## HfGeBr6 [R-3]
HSE06+D3 results
volume per atom: 28.7 Å^3/atom

## YHfC2 [R-3m]
PBE results
volume per atom: 14.3 Å^3/atom

## NiMnSe2 [Pmma], transition: Néel
PBE+U linear response, mean field results
linear-response MFA antiferromagnetic transition temperature T_N: 547 K

## LiSrLaF6 [P3]
HSE06 results
calculated electronic band gap: 9.79 eV

## Al7Se10 [R32]
HSE06 results
formation energy from the elements: -0.98 eV atom⁻¹

## γ-CsPbI3 [Pnma]
HSE06 results
calculated direct band gap: 2.32 eV
calculated fundamental gap including spin–orbit effects: 1.19 eV

## ferruccite (NaBF4)
r2SCAN results
K_0: 29 GPa

## SrFe2Se4 [I4/m]
r²SCAN linear response, Monte Carlo results
linear-response Néel temperature T_N: 542 K

## GdB2 [C2/m]
r2SCAN results
net magnetic moment μ: 0.00 Bohr magnetons per atom

## RbCuCl3 [C2/c]
HSE06 results
calculated electronic band gap: 2.71 eV

## LiCuAl2Se4 [Pc]
r2SCAN results
calculated electronic band gap: 2.30 eV

## Rb3Sb2Br9 [P-3m1]
HSE06 results
calculated direct band gap: 2.42 eV
experiment: optical gap 2.48 eV (at an unstated temperature)

## LaAsBr6 [P3]
r2SCAN results
volume per atom: 35.8 Å^3/atom

## HfNi3H4 [Pmn21]
r2SCAN results
calculated density: 9.41 g/cm^3
formation energy with respect to competing phases: 26 meV per atom
E_coh: 3.96 eV atom⁻¹
electronic DOS g(E_F): 0.15 per eV per atom

## A-site-ordered BaNdMn2O6
PBE results
K_0: 170 GPa

## RbCrH2O [Ama2]
r2SCAN results
volume per atom: 15.1 Å^3/atom

## NaCrF4 [P21/c]
r2SCAN results
volume per atom: 12.4 Å^3/atom

## CaEuNH [R-3m]
r2SCAN results
remark: the magnetic order is undecided
net magnetic moment μ: 1.75 Bohr magnetons per atom

## FeReO5 [C2/c]
r²SCAN+U results
highest magnetic moment on any atom: 3.68 Bohr magnetons
μ_0M_s: 0.00 T
energy of the lowest non-ferromagnetic order relative to the ferromagnetic state: -227 meV per magnetic atom

## EuPO2N [Cmc21]
r²SCAN+U, with Eu²⁺ and U = 5 eV results
position of the lowest unoccupied 4f level (r2SCAN+U): 12.3 eV
top of the occupied 4f states (r2SCAN+U): 1.7 eV

## TlIO3 [Pnma]
r²SCAN+rVV10 results
calculated density: 7.06 g/cm^3
formation energy with respect to competing phases: -2 meV per atom
E_coh: 3.07 eV atom⁻¹
experiment: TlIO3 (perovskite type): density 6.865 g/cm³ (X-ray cell volume)

## BiF5 [I4/m]
r²SCAN+D4 results
calculated density: 5.81 g/cm^3
experiment: density 5.55 g/cm³ (298 K)

## BaSmCuSe3 [Cmcm]
PBE results
calculated density: 6.03 g/cm^3
formation energy with respect to competing phases: -59 meV per atom

## SrPd2AlGe [I4mm]
r2SCAN results
volume per atom: 20.1 Å^3/atom

## MnRuAl [Cmmm]
r2SCAN results
spin polarization of the current (negative for minority spin): 38 %

## HfO2 [P-62m], compare: structure
LDA against the same structure results
LDA energy above the lower-energy polymorph in the trial report: 94 meV per atom

## Cl2O3 [P21]
r²SCAN+D4 results
volume per atom: 18.2 Å^3/atom

## BaZnOSe [P63mc]
r2SCAN results
calculated density: 5.37 g/cm^3
formation energy with respect to competing phases: 38 meV per atom
E_coh: 4.19 eV atom⁻¹

## Nb3Cl8 [P3m1]
HSE06 results
calculated direct band gap: 1.34 eV

## YbWO4 [I41/amd]
PBE results
calculated density: 7.63 g/cm^3
formation energy with respect to competing phases: 24 meV per atom
E_coh: 6.36 eV atom⁻¹

## Th3Mn2Co3Al [Amm2]
r2SCAN results
formation energy from the elements: -0.22 eV atom⁻¹

## CdC6I2 [R-3m]
r²SCAN+rVV10 results
net magnetic moment μ: 0.00 Bohr magnetons per atom